Calculated properties

[r²SCAN] GdAsO3 [Cm]: shear modulus = 30 GPa, Young's modulus = 75 GPa
[r²SCAN] TcCoSi2 [Ibam], nonmagnetic calculation: mass per unit volume = 7.41 g/cm³, crystal binding energy relative to isolated atoms = 5.44 eV per atom, N(E_F) = 0.53 per eV per atom
[r²SCAN] Ti2Pt3Ag [Pmmm]: enthalpy of formation = -0.81 eV per atom
[r²SCAN] YNiRuIrPdZn [Pm]: mass per unit volume = 10.43 g/cm³, decomposition energy ΔE_d (compound minus competing phases) = 214 meV atom⁻¹, crystal binding energy relative to isolated atoms = 4.96 eV per atom, N(E_F) = 0.63 per eV per atom
[GGA-PBEsol] LaMgCo2 [Pmma]: V/N = 18.7 A^3/atom
[r2SCAN+U] Ta2W2O9 [C2/m]: mass per unit volume = 8.11 g/cm³, decomposition energy ΔE_d (compound minus competing phases) = 115 meV atom⁻¹
[r²SCAN] TiFe2ZnC2 [P63/mmc]: K_0 = 187 GPa
[r²SCAN] ReB2-type manganese diboride: K_0 = 261 GPa; vs experiment: MnB2 (P6/mmm): bulk modulus = 169.9 GPa (powder, X-ray diffraction in a diamond anvil cell)
[r²SCAN] Cs3GeTeS3(11-1) [C2/m]: surface formation energy = 0.13 J m-2
[r2SCAN+rVV10] BiGa3O6 [Pna2_1]: mass per unit volume = 6.80 g/cm³, decomposition energy ΔE_d (compound minus competing phases) = 105 meV atom⁻¹, crystal binding energy relative to isolated atoms = 4.73 eV per atom
[r²SCAN] NaMnAs [P4/nmm]: enthalpy of formation = -0.69 eV per atom
[r2SCAN+U] Ga2Cr2VO8 [C2/m]: magnetic moment per atom = 0.00 μ_B/atom
[r²SCAN] Er2MnAl3 [R-3m]: shear modulus = 64 GPa, Young's modulus = 153 GPa
[r²SCAN] Mn5Co2Al [P4/nmm], (100) surface: E_vac − E_F = 4.47 eV
[r²SCAN] NaY3Fe4Sn12(110) [Pm-3n]: E_vac − E_F = 3.51 eV
[r²SCAN] MoMnCo2 [Cmcm]: mass per unit volume = 8.76 g/cm³, decomposition energy ΔE_d (compound minus competing phases) = 74 meV atom⁻¹, crystal binding energy relative to isolated atoms = 4.62 eV per atom, N(E_F) = 0.41 per eV per atom